Calculated properties

Q: What does r2SCAN+rVV10 give for V2B3 in Cmcm?
A: The mean surface energy of the equilibrium shape is 3.28 J/m², the flatness of the equilibrium shape is 1.061, the elongation of the equilibrium shape is 1.06, the sphericity of the equilibrium shape is 0.91 and the formation energy of a 5 nm particle is -0.639 eV per atom.

Q: What does HSE06 give for Sr2LuBiO6 in No. 14?
A: The computed least direct gap is 3.90 eV and the computed band gap with spin-orbit coupling is 3.59 eV.

Task: estimate the r2SCAN+rVV10 result for CaBi2Te4 in R-3m.
Answer: volume 34.4 Å³/atom

Task: estimate the HSE06 result for C6N16 in P63/m.
Answer: computed band gap 3.62 eV

Task: estimate the rev-vdW-DF2 result for InSbTe3 in No. 160.
Answer: net magnetic moment 0.00 μB/atom

Q: What does r2SCAN give for BaMg2Ga2N4(120) surface in No. 83?
A: The surface energy is 1.04 J/m2.

Q: What does r2SCAN give for MoPt2 in No. 71?
A: The formation energy is -0.39 eV/atom.

Q: What does r2SCAN give for rubidium tetrafluoroaluminate in No. 59?
A: The formation energy is -3.65 eV/atom.

Q: What does r2SCAN give for interstitial B in Zr5NbC5 in C2/m?
A: The binding energy of one added B atom is 1.30 eV, the volume that one added B atom takes up is 3.8 Å³ and the change of the cell's net moment with one B atom added is 0.00 μB.

Q: What does r2SCAN give for Cs2MgF4(001) surface in No. 139?
A: The adsorption energy of CO by the try's functional is -0.094 eV and the length of the adsorbed CO's bond is 1.128 Å.

Task: estimate the r2SCAN+rVV10 result for BaTeS3 in No. 62.
Answer: density 4.25 g/cm³, energy above competing phases -33 meV/atom and cohesive energy 3.88 eV/atom

Q: What does r2SCAN+rVV10 give for gallium germanium telluride(0001) surface in No. 166?
A: The semilocal ionisation energy is 4.54 eV and the semilocal electron affinity is 4.01 eV.

Q: What does r2SCAN give for V3SeCl7 in No. 186?
A: The shear modulus is 10 GPa and the Young's modulus is 24 GPa.

Q: What does r2SCAN give for Sr3CdO in No. 221 (non-spin-polarized)?
A: The volume is 28.5 Å³/atom.

Q: What does r2SCAN give for BiPd2O4(1-10) surface in No. 2?
A: The surface energy is 0.85 J/m2.

Q: What does r2SCAN give for Gd8Nb7VO32 in C2 (remark: the magnetic order is undecided)?
A: The largest atomic moment is 6.88 μB, the magnetisation is 0.00 T and the lead of parallel spins over the best other order is -1 meV per magnetic atom.

Task: estimate the r2SCAN result for MgPt2Ge in No. 194.
Answer: formation energy -0.65 eV/atom

Task: estimate the r2SCAN result for Rb4SnO4(10-1) surface in No. 2.
Answer: semilocal electron affinity 0.35 eV and semilocal ionisation energy 3.14 eV

Q: What does r2SCAN+rVV10 give for Y2HgTe in Cmcm?
A: The net magnetic moment is 0.00 μB/atom.

Task: estimate the r2SCAN result for Sc3CrO6 in No. 148.
Answer: bulk modulus 192 GPa

Task: estimate the r2SCAN result for the (001) surface of SrNiAl4 in Pmma.
Answer: adsorption energy of whole NH3 in r2SCAN -0.74 eV

Q: What does r2SCAN+U+rVV10 give for strontium nickel molybdate in No. 87?
A: The formation energy is -2.51 eV/atom.
As measured, Sr2NiMoO6 (I4/m) has a formation enthalpy of -2418 kJ/mol (powder, 298.15 K, drop solution calorimetry).

Q: What does r2SCAN+U+rVV10 give for Cu8V7MoO32 in No. 1?
A: The bulk modulus is 92 GPa.

Q: What does r2SCAN give for pentavanadium trisilicide(111) surface in No. 140?
A: The work function is 4.40 eV.

Q: What does HSE06 give for Hg3ZnTe4 in I-42m?
A: The computed band gap is 0.41 eV.

Q: What does r2SCAN give for Sc8ZnIn23 in No. 123?
A: The shear modulus is 29 GPa and the Young's modulus is 75 GPa.

Q: What does r2SCAN give for LaNb2O6 in No. 2?
A: The computed band gap is 0.67 eV.

Task: estimate the r2SCAN result for Fe3Co4Si in No. 139.
Answer: energy of the cheapest swap of two unlike atoms 0.03 eV

Q: What does HSE06 give for La24BiTi7O48 in No. 8?
A: The volume is 16.2 Å³/atom.

Q: What does r2SCAN give for MgB9N in No. 166?
A: The shear modulus is 179 GPa and the Young's modulus is 421 GPa.

Q: What does HSE06 give for Zn3Al2Te6 in No. 146?
A: The net magnetic moment is 0.00 μB/atom.

Task: estimate the r2SCAN result for the (111) surface of Zr4CuSi in P4/mcc.
Answer: surface energy 1.95 J/m2